{"compound": "AlCuTe2", "space_group": "R3m", "system": "+3% uniaxial strain along [1-100]", "method": "PET-OMAD-S (machine-learned potential)", "energy relative to the unstrained cell [meV/atom]": 4.298, "uniaxial stress, positive in tension [GPa]": 1.731}
{"compound": "Ag2PbCdCl6", "space_group": "R3", "method": "GGA-PBEsol", "volume [Å³ per atom]": 25.0}
{"compound": "Rb2Li2PtO4", "space_group": "C2/m", "method": "SevenNet-0 (machine-learned potential)", "remark": "without LO-TO splitting", "highest zone-center phonon [cm⁻¹]": 656}
{"compound": "Cs2KRbPt2C4", "space_group": "Cm", "method": "HSE12+SOC", "elastic Debye temperature [K]": 194.1}
{"compound": "Mg2GeO4", "space_group": "Imma", "system": "at 16 GPa", "method": "r²SCAN+SOC", "volume [Å³ per atom]": 9.4, "lab value": "Mg2GeO4 (Fd-3m) at ambient pressure: volume 10.01 Å³/atom (diffraction)"}
{"compound": "NbMoCN", "space_group": "P21/m", "system": "on the lattice of TiNbCN", "method": "DFT-LDA", "calculated band gap [eV]": 0.00}
{"compound": "GaMg2", "space_group": "P-62m", "system": "on the lattice of Mg2Si", "method": "r²SCAN", "calculated band gap [eV]": 0.00}
{"compound": "W6MoTa", "space_group": "Cmmm", "method": "r²SCAN", "formation energy [eV per atom]": -0.05}
{"compound": "PdNiGe", "space_group": "P4/nmm", "system": "-1% uniaxial strain along [001]", "method": "r²SCAN", "density of states within about 0.2 eV of the Fermi level [states/eV per atom]": 0.159, "Drude plasma energy (mean over directions) [eV]": 3.503, "Drude plasma energy (in the basal plane) [eV]": 3.577, "Drude plasma energy (along c) [eV]": 3.350, "resistivity times mean free path, ρλ (mean over directions) [10⁻¹⁶ Ω m²]": 26.47, "resistivity times mean free path, ρλ (in the basal plane) [10⁻¹⁶ Ω m²]": 24.95}
{"compound": "MgO", "space_group": "P42/mnm", "method": "HSE", "remark": "without LO-TO splitting", "highest zone-center phonon [cm⁻¹]": 632, "lab value": "MgO (rocksalt, Fm-3m): highest zone-centre phonon 396 cm⁻¹ (single crystal, 300 K, infrared spectroscopic ellipsometry)"}
{"compound": "AlPdTiLi", "space_group": "F-43m", "method": "PET-MAD-S 1.6+D3(BJ) (machine-learned potential)", "shear modulus (Hill average) [GPa]": 65.23, "Young's modulus (Hill average) [GPa]": 165.4, "elastic constant C11 [GPa]": 166.7, "elastic constant C12 [GPa]": 94.55, "elastic constant C44 [GPa]": 96.91, "Poisson's ratio (Hill average)": 0.268}
{"compound": "AgIrBa2C", "space_group": "P4/mmm", "method": "SOGGA", "formation energy [eV per atom]": -0.05}